zinc-blende HgSe (space group F-43m), under biaxial strain of -0.75% in the (001) plane
functional: DFT (PBEsol)
remark: without LO-TO splitting
highest zone-center phonon frequency: 129 cm⁻¹
observed: unstrained HgSe (F-43m): highest zone-centre phonon 133 cm⁻¹ (90 K, Raman scattering)

CdZrN2 (space group R-3m), at the lattice parameters of SrZrN2
functional: DFT (PBE)
remark: without LO-TO splitting
highest zone-center phonon frequency: 496 cm⁻¹